DFT results

## Ag2O3 in Fdd2
HSE06 hybrid DFT results
volume: 12.7 Å³ per atom
measured: volume 12.36 Å³/atom (diffraction)

## In5N4Sb in R3m
r2SCAN meta-GGA results
volume: 19.1 Å³ per atom

## scheelite-type YVO4 in I41/a, at 3 GPa
CHGNet 0.3.0 (machine-learned potential) results
volume: 12.0 Å³ per atom
measured: YVO4 (I41/amd) at ambient pressure: volume 13.28 Å³/atom (diffraction)

## CsNa2PO4 in I-42m, No. 121
GGA-PBEsol results
volume: 15.5 Å³ per atom

## ordered TiNi2Al0.5Ga0.5 in P4/mmm, No. 123
r2SCAN meta-GGA results
volume: 12.6 Å³ per atom

## C12H4I4O2S4 in P-1, No. 2, at 4 GPa
r²SCAN+rVV10 results
volume: 14.2 Å³ per atom
measured: C12H4I4O2S4 (P-1) at ambient pressure: volume 17.76 Å³/atom (300 K, diffraction)

## Ti4RuCo4Ni in P4/mmm, No. 123, -1.5% biaxial strain in the (001) plane
GGA-PBEsol results
volume: 12.1 Å³ per atom

## ScTlS2O8 in P-3m1, No. 164
r2SCAN meta-GGA results
volume: 15.8 Å³ per atom

## CsNbI5Cl in P1, No. 1
GGA-PBEsol results
volume: 38.8 Å³ per atom

## Pt3Sn in Fm-3m, No. 225
GGA-PBEsol results
volume: 16.3 Å³ per atom
measured: Pt3Sn (Pm-3m): volume 16.00 Å³/atom (diffraction)

## 2H-niobium diselenide in P6_3/mmc, No. 194
GFN1-xTB (tight binding) results
remark: doubtful: a label or description may not fit the structure that was computed
volume: 17.8 Å³ per atom
measured: volume 21.44 Å³/atom (diffraction)

## Sc5Sn3 in P63/mcm
MACE-MPA-0 (machine-learned potential) results
volume: 23.6 Å³ per atom
measured: volume 22.85 Å³/atom (diffraction)

## BaMgLaTaO6 in F-43m, No. 216
DFT-LDA results
volume: 12.5 Å³ per atom

## carbon dioxide in R-3m, No. 166, at 0.5 GPa
DFT-LDA results
volume: 11.5 Å³ per atom
measured: CO2 (Pa-3) at ambient pressure: volume 14.82 Å³/atom (150 K, diffraction)

## PdCu2Si in Amm2, No. 38
r2SCAN meta-GGA results
volume: 12.7 Å³ per atom

## CoAl6Ge2 in P-6, No. 174
GGA-PBEsol results
volume: 16.2 Å³ per atom

## AgCu7 in P-6m2, at 3 GPa
r2SCAN meta-GGA results
volume: 13.2 Å³ per atom

## ordered MoS1.5Se0.5 in R3m, No. 160
rVV10 results
volume: 19.1 Å³ per atom

## CrCo5Cu2 in I4/mmm, No. 139
MACE-MPA-0 (machine-learned potential) results
volume: 11.2 Å³ per atom

## LaNbCo4 in F-43m, No. 216
TM results
volume: 13.8 Å³ per atom

## MnPd11 in Immm, No. 71, -1.6% biaxial strain in the (001) plane
GGA-PBEsol results
remark: not the ground state
volume: 14.3 Å³ per atom

## ordered In0.25Ga0.375Al0.375As in P3m1, No. 156
PET-OMat-S (machine-learned potential) results
volume: 25.1 Å³ per atom

## ZrNb3Co in R3m
r2SCAN meta-GGA results
volume: 17.0 Å³ per atom

## HfSnS2Te2 in P-3m1, No. 164, -2% biaxial strain in the (0001) plane
r²SCAN+D3(BJ) results
volume: 25.6 Å³ per atom